[DFT (PBEsol)] ordered CdS0.25Te0.625Se0.125 in P1: cell volume per atom = 30.8 A^3/atom
[optB86b-vdW] LaYRhGe in Amm2: cell volume per atom = 23.4 A^3/atom
[TM] Ti2GaC in R3m: cell volume per atom = 13.5 A^3/atom
[HSE06 hybrid DFT] Li2CN2 in R-3m: cell volume per atom = 10.6 A^3/atom; vs experiment: Li2CN2 (I4/mmm): volume 11.78 Å³/atom (diffraction)
[revTPSS] AgAlSe2 in P3m1, [1-100] axis strained uniaxially by -0.75%: cell volume per atom = 21.1 A^3/atom; vs experiment: unstrained AgAlSe2 (I-42d): volume 23.83 Å³/atom (diffraction)
[PET-MAD-S 1.6 (machine-learned potential)] ordered CuAlS1.5Te0.5 in C2, biaxially strained by +1.5% in the (100) plane: cell volume per atom = 20.6 A^3/atom
[r2SCAN meta-GGA] In3BSbAs3 in R3m: cell volume per atom = 26.0 A^3/atom
[DFT (PBEsol)] ScZn2SbS6 in R3: cell volume per atom = 19.6 A^3/atom
[r2SCAN meta-GGA] ordered Ba1.5Sr0.5AuO2I in Cm: cell volume per atom = 27.8 A^3/atom
[r2SCAN meta-GGA] Hf2PdSi2 in Immm, at a pressure of 3 GPa: cell volume per atom = 16.2 A^3/atom
[DFT (PBEsol)] LaYCu2In6 in Amm2: cell volume per atom = 22.6 A^3/atom
[r2SCAN meta-GGA] NaIn2Br3 in Immm: cell volume per atom = 32.9 A^3/atom
[PET-MAD-S 1.6 (machine-learned potential)] W2AlC in P63/mmc, biaxially strained by -2.25% in the (10-10) plane: cell volume per atom = 12.9 A^3/atom
[HSE06 hybrid DFT] Zr3VRu4 in Im-3m: cell volume per atom = 16.3 A^3/atom
[r2SCAN+D3(BJ)] B2PAs in P-4m2, at a pressure of 12 GPa: cell volume per atom = 11.7 A^3/atom
[DFT (PBEsol)] Li2HgSnSeTe3 in Cm, [010] axis strained uniaxially by +1.6%: cell volume per atom = 30.3 A^3/atom
[HSE06 hybrid DFT] Cd4MgZnSe5Te in Cm: cell volume per atom = 28.6 A^3/atom
[rigid-ion Morse (force field)] cubic CaSiO3 perovskite, [001] axis strained uniaxially by +1%: cell volume per atom = 9.7 A^3/atom; vs experiment: unstrained CaSiO3 (P-1): volume 13.26 Å³/atom (diffraction)
[PET-OMAD-S (machine-learned potential)] NaScSe2 in R-3m: cell volume per atom = 22.5 A^3/atom
[DFT (PBEsol)] MoVN2 in P-6: cell volume per atom = 9.1 A^3/atom
[HISS] CsRb2ReO4 in I-4: cell volume per atom = 22.2 A^3/atom
[rVV10] LuBiO2I2 in P4mm: cell volume per atom = 24.3 A^3/atom
[DFT (PBEsol)] ordered Cd0.2Hg0.8Se in I-4m2: cell volume per atom = 28.7 A^3/atom
[HISS] Mo4CoP in I422: cell volume per atom = 13.4 A^3/atom
[DFT (PBEsol)] Pt4Si3Ge in Pm, -1% uniaxial strain along [001]: cell volume per atom = 15.2 A^3/atom
[r2SCAN meta-GGA] BaMgAg2Al in I-4m2: cell volume per atom = 25.1 A^3/atom
[r2SCAN+SOC] HfMoSn2S8 in C2/m, +1.5% biaxial strain in the (010) plane: cell volume per atom = 23.6 A^3/atom
[DFT (PBEsol)] BiSbTe3 in P21/m: cell volume per atom = 34.6 A^3/atom
[DFT (PBEsol)] Ta5Ru in C2/m, [010] axis strained uniaxially by +1.5%: cell volume per atom = 16.9 A^3/atom
[PET-OMat-S (machine-learned potential)] ordered Mg0.625Hg0.375S in P3m1: cell volume per atom = 24.5 A^3/atom
[PET-OMat-S (machine-learned potential)] NiZrF6 in Fm-3m, biaxially strained by -1.5% in the (001) plane: cell volume per atom = 16.1 A^3/atom
[HISS+SOC] GaAl4N2P3 in I-4m2, biaxially strained by -0.8% in the (001) plane: cell volume per atom = 15.4 A^3/atom